First-principles data

* MoPO4 in Cmcm: HSE06 volume 11.7 Å³ per atom
* Ba2Ir4B in Imm2, no spin: r2SCAN shear modulus 36 GPa, Young's modulus 99 GPa
* Ba2BiOsO6 in R-3: r2SCAN calculated band gap 1.15 eV
* NbCoB in I4/mmm: r2SCAN density 8.11 g/cm³, energy above competing phases 113 meV/atom, cohesive energy 6.24 eV/atom, states at Fermi level 0.50 per eV per atom
* lead(II) oxide in P-421m: r2SCAN+rVV10 volume 18.7 Å³ per atom [lab value: PbO (P4/nmm): volume 19.65 Å³/atom (30 K, diffraction)]
* BaCu2ThSe4 in C2/m: r2SCAN+rVV10 formation energy -1.45 eV per atom
* Mn3Ti2V3O12 in P1: r2SCAN+rVV10 density 4.88 g/cm³, energy above competing phases 47 meV/atom, cohesive energy 6.14 eV/atom
* Eu(OH)Br2 in Pmmn: r2SCAN density 5.02 g/cm³, energy above competing phases 31 meV/atom, cohesive energy 3.85 eV/atom, states at Fermi level 0.12 per eV per atom